Computed values

alpha-LiAlH4 (P21/c) was studied in r2SCAN, where its volume equals 11.2 Å³/atom. Measurements on LiAlH4 (P21/c) find a volume of 11.47 Å³/atom (diffraction).